vaesite (nickel disulphide), Sn_Ni defect, substitution level 1/8 by PBEsol => lattice constant a 5.633 Å, average distance from the dopant site to its 6 nearest neighbors 2.606 Å, per-atom volume change ΔV/V0 6.266 %
monoclinic SnGeSi₈C₁₀ (Pm) by vdW-DF-cx => electron effective mass 0.33 m0
stannic selenide, neutral V_Sn defect in a sheet, in-plane biaxial strain ε = +0.5%, 36-atom cell, Se-rich limit by PBEsol (remark: doubtful: it includes the strain energy of another functional's geometry) => defect formation enthalpy ΔHf 2.3 eV
cubic TiTaRu₂ (Fm-3m) by PBE => lattice constant a 6.258 Å, density ρ 11.68 g/cc, mean nearest-neighbour (NN) spacing 2.710 Å, minimum distance between any two atoms 2.710 Å
monoclinic ordered Ge₀.₅Si₂.₅N₄ (Pm), neutral V_N defect (site 5 of 8), 28 atoms per supercell by r2SCAN (remark: doubtful) => total spin moment per cell 0.500 μB, highest spin moment of any atom 0.036 μB
monoclinic In₂Ga₄AsP₅ (Cm) by r2SCAN => density ρ 4.566 g/cc, mean nearest-neighbour (NN) spacing 2.394 Å, lattice constant a 20.66 Å, cell parameter along the b axis 3.980 Å, c-axis length 6.917 Å, β angle of the conventional unit cell 109.2 deg
ZrMoCS (P-6m2) by PBE => N(E) within ~0.4 eV of EF 0.508 states/eV per atom
trigonal Ni₂In₃ (P-3m1), (0001) surface plane, 10.7 Å thick layer by PET-OMAD-S (machine-learned potential) => surface energy per unit area 1.2 J m-2
tetragonal HfZrCN (P4/mmm), (110) surface plane, 6.9 Å thick layer by PBE => electron work function 2.9 eV
rhombohedral ZnSiCS (R3m), (11-20) surface plane, 9.9 Å thick layer by LDA => valence band maximum below the vacuum level 5.2 eV
monoclinic Al₂ScGaO₆ (Cm) by PBE => computed energy gap 3.4 eV
orthorhombic ordered Ta₀.₅Nb₀.₅Sb (Imm2), Se_Sb defect (next to 4 Nb and 2 Ta), 5.56% Se doping by PBEsol => lattice constant a 3.686 Å, cell parameter along the b axis 3.691 Å, c-axis length 12.05 Å, average distance from the dopant site to its 6 nearest neighbors 2.678 Å, per-atom volume change ΔV/V0 -0.943 %
KSbO3 (R-3), (11-20) surface, 11.0 Å film by PBE => surface energy per unit area 0.5 J m-2
orthorhombic manganese silicon nitride (Pna2₁) by PBEsol => highest spin moment of any atom 3.990 μB
chalcopyrite copper aluminium disulphide, (110) surface plane, 7.6 Å thick layer by PW91+U (remark: doubtful: it includes the strain energy of another functional's geometry) => surface energy per unit area 0.6 J m-2
bcc Fe (Im-3m), (110) surface, 7.9 Å film by PBE => computed energy gap 0.0 eV; vs experiment: bulk Fe (Im-3m): band gap = 0 eV (a metal, no gap)
orthorhombic Cs₂SiAsP (Ima2), neutral P_As defect, 30 atoms per supercell by HSE06@PBE => computed largest energy gap near the Fermi level 1.928 eV, computed E_LUMO − E_HOMO 1.928 eV
SnGeSe2 (Cm) by MACE-MPA-0 (machine-learned potential) (remark: doubtful: it relaxed to a cell whose proportions differ from the given one's by over 8%) => atomic volume 25 Å³/atom
W2Mo3N5 (P-6m2), Hf substituting for W, 12.5% Hf by WC => N(E) within ~0.4 eV of EF 0.504 states/eV per atom
hexagonal BaSn₃ (P6₃/mmc), neutral Nᵢ defect, 24 atoms per supercell by LAK => N(E) within ~0.4 eV of EF 0.366 states/eV per atom
beta-gold monoselenide, neutral Se_Au defect (2-fold site), 36-atom cell, Se-rich growth conditions by PBE+D3(BJ) => defect formation enthalpy ΔHf 0.5 eV
Ga2Se3, (010) film, about 12 Å thick by GLLB-SC => computed energy gap 2.5 eV
Sc3Ga5BAl3N12 (P31m) by MACE-MPA-0 (machine-learned potential) => atomic volume 11 Å³/atom
AgNiAl (I4mm), (110) surface, 10.6 Å film by PBE => N(E) within ~0.2 eV of EF 0.531 states/eV per atom
rhombohedral CoCu (R-3m) by PET-OMat-S (machine-learned potential) => lowest Γ-point phonon frequency excluding acoustic modes (imaginary reported as negative) 126.6 cm^-1
monoclinic tellurium (C2), As_Te defect (site 2 of 2), 1-in-24 doping, with +1.5% equibiaxial strain parallel to (11-20) by PBE+D3(BJ) => lattice constant a 7.569 Å, cell parameter along the b axis 4.244 Å, c-axis length 6.050 Å, average distance from the dopant site to its 2 nearest neighbors 2.784 Å, per-atom volume change ΔV/V0 -0.747 %
CdMg2ZnO4 (Amm2) by MACE-MPA-0+D3(BJ) (machine-learned potential) => formation energy -2.0 eV/atom
Ti2GeSi3 (C2), (100) surface, 4.2 Å film by vdW-DF-cx => electron work function 4.4 eV
tetragonal ordered Cd₀.₈Hg₀.₂S (I-4m2), (100) surface plane, 4.2 Å thick layer by LAK => EA 4.0 eV
monoclinic ordered CdAs₁.₅P₀.₅ (C2) by PBEsol => bulk elastic modulus 47 GPa
cubic Laves phase Au₂Pb, neutral V_Pb defect, 24-atom cell, Pb-rich growth conditions by optB86b-vdW (remark: doubtful) => defect formation enthalpy ΔHf 1.1 eV
Pt2GeSi (P21/m) by PBE (remark: doubtful: it includes the strain energy of another functional's geometry) => formation energy -0.5 eV/atom